Calculated properties

[DFT (PBE)] BaFeSn2O6 (P4/mmm): net magnetization = 0.4 μB/atom
[DFT (PBE)] orthorhombic Ga3InPAs3 (Pmm2), -3% uniaxial strain along [010]: first-shell In bond distance (max.) = 2.628 Å, mean lateral strain ε_lat = 0.689 %
[PET-OMAD-S (machine-learned potential)] trigonal HfTi2CN2 (P3m1): c44 = 191.7 GPa
[MACE-MPA-0 (machine-learned potential)] NiAgPt2 (P4/mmm): formation energy from the elements = 0.1 eV/atom
[DFT (PBEsol)] TaNbS5 (I4mm): volume per atom = 34 Å3/atom
[r2SCAN meta-GGA] orthorhombic NbW2TiSi4 (Pmm2), +2% uniaxial strain along [010], other dimensions held: theoretical band gap E_g = 0.0 eV
[GW (G0W0 from PBE)] Ga4PAs3 (Pm): theoretical direct band gap = 1.458 eV; vs expt.: Ga4PAs3 (alloy, F-43m): band gap = 1.72 eV (film, photoluminescence)
[r²SCAN+rVV10] orthorhombic Cr2OSI2 (Pmm2): theoretical band gap E_g = 0.6 eV
[r2SCAN meta-GGA] rhombohedral HgPbSeTe (R3m), at 1.5 GPa: density of states within about 0.2 eV of the Fermi energy = 0.232 states/eV per atom, average Fermi velocity = 5.114 10⁵ m/s
[DFT (PBE)] rhombohedral GaInPSb (R3m), -0.8% uniaxial strain along [0001]: density of states within about 0.2 eV of the Fermi energy = 0.147 states/eV per atom
[PET-OMat-S+D3(BJ) (machine-learned potential)] tetragonal AlSc5N6 (P4/mmm): volume per atom = 11 Å3/atom
[r2SCAN meta-GGA] Ba2TiPbO6 (Fm-3m) (remark: doubtful): hole effective mass m_h* harmonically averaged over directions = 1.225 m_e